{"compound": "Heusler Co2FeSi", "method": "PBE", "maximum local spin moment [Bohr magnetons]": 2.782, "lab value": "ordered moment 2.6 μB (L2_1 full Heusler, for Fe, 300 K, XMCD at L2)"}